Calculated properties

We ran DD-r²SCANH with spin-orbit coupling on Mg2SiSe4 (I-4) and found that its computed band gap is 3.92 eV.
We ran r2SCAN meta-GGA on orthorhombic CaMnSiS4 (I222) and found that its computed band gap is 2.25 eV.
When trigonal In4C6Te5 (P-3m1) is calculated with r²SCAN+rVV10, the computed band gap is 0.00 eV.
We ran DD-r²SCANH with spin-orbit coupling on tetragonal CuAlSi2As4 (I-42m) and found that its computed band gap is 0.57 eV.
When rhombohedral SbTe (R-3m) is calculated with rev-vdW-DF2, the computed band gap is 0.00 eV.
We ran r2SCAN meta-GGA on rhombohedral magnesium tin nitride MgSnN2 (R-3m) and found that its computed band gap is 2.50 eV. Experimentally, MgSnN2 (alloy, Fm-3m) has a band gap of 2.3 eV.
We ran HSE06 hybrid DFT on tetragonal tin germanide Sn2Ge (P42/ncm) and found that its computed band gap is 0.81 eV.
When orthorhombic VTcN4H4 (Pbcm) is calculated with r²SCAN+rVV10, the computed band gap is 1.31 eV.
We ran HSE06 hybrid DFT on rhombohedral scandium aluminum fluoride ScAlF6 (R-3) and found that its computed band gap is 9.41 eV.
We ran G0W0 with spin-orbit coupling on orthorhombic thallium lanthanum oxide TlLaO3 (Pnma) and found that its computed band gap is 2.04 eV.
When cubic Ba4Ga6O12Te (I-43m) is calculated with HSE06 hybrid DFT, the computed band gap is 2.92 eV.
We ran DD-r²SCANH with spin-orbit coupling on orthorhombic sodium bismuth selenide Na3BiSe3 (Pnma) and found that its computed band gap is 2.64 eV.
We ran r²SCANh on tetragonal zinc tantalum oxide ZnTa2O6 (P42212) and found that its computed band gap is 4.46 eV. In experiments on ZnTa2O6 (Pbcn), the band gap is 4.36 eV.
We ran HSE06 hybrid DFT on orthorhombic cesium vanadium nitride CsVN2 (Cmce) and found that its computed band gap is 1.85 eV.
When monoclinic Na6Ho8O12(O2)3 (P21/c) is calculated with r²SCAN0 (remark: 4f levels left out), the computed band gap is 6.05 eV.
When hexagonal Ge9O3N10 (P63) is calculated with HSE06 hybrid DFT, the computed band gap is 3.79 eV.
When IrBeB3 (Pmn21) is calculated with DFT (PBEsol), the computed band gap is 1.26 eV.
We ran HSE06 hybrid DFT on tetragonal intermetallic MgTlBi (P4/nmm) (remark: without spin-orbit coupling) and found that its computed band gap is 0.24 eV.
We ran r²SCAN+rVV10 on AlTa4Se8 (F-43m) and found that its computed band gap is 0.00 eV.
When Be2VBO6 (C2) is calculated with GW (G0W0 from r²SCAN), the computed band gap is 4.70 eV.
When orthorhombic magnesium titanium ruthenium sulfide MgTiRuS4 (Imma) is calculated with HSE06 hybrid DFT, the computed band gap is 0.00 eV.
When trigonal WAsS2 (P3) is calculated with HSE06 hybrid DFT, the computed band gap is 1.26 eV.
When trigonal SnSeS (P-3m1) is calculated with HSE06 hybrid DFT, the computed band gap is 1.28 eV. As measured, SnSeS (alloy, P-3m1) has a band gap of 1.59 eV (nanostructure, diffuse reflectance).
We ran HSE06 hybrid DFT on orthorhombic Nb3O7F (Pmmn) and found that its computed band gap is 4.26 eV. Experiment gives Nb3O7F (Cmmm) a band gap of 3.39 eV (powder, UV-Vis diffuse reflectance).